hexagonal ordered Cs0.5Rb0.5O (space group P63/mmc, #194)
functional: r2SCAN
E_form: -1.1 eV per atom

rhombohedral Cu4Li2Na2S5 (space group R-3m, #166)
functional: r2SCAN+rVV10
E_form: -0.8 eV per atom

orthorhombic SnIn3CsAs2 (space group Imm2, #44), without spin polarization
functional: r2SCAN
E_form: -0.3 eV per atom

monoclinic UCaBa2O6 (space group P21/c, #14)
functional: HSE06
calculated E_g^dir: 4.15 eV

orthorhombic K2SiP2 (space group Ibam, #72)
functional: r2SCAN+rVV10
static relative permittivity: 9

tetragonal YCs3F6 (space group I4/mmm, #139)
functional: r2SCAN+rVV10
mean atomic volume: 24 Å^3/atom
observed: volume = 23.21 Å³/atom (diffraction)

orthorhombic NbS3 (space group Pnma, #62)
functional: HSE06
calculated E_g^dir: 1.51 eV
observed: NbS3 (type II, P21/m): band gap = 0.38 eV (Peierls (CDW) gap 2Δ, below the Peierls transition, resistivity)

hexagonal MgNaAs (space group P63mc, #186)
functional: r2SCAN+rVV10
density ρ: 3.22 g/cc
signed distance to the hull of all other phases (positive above): 83 meV atom⁻¹
cohesive energy (E_coh): 2.70 eV per atom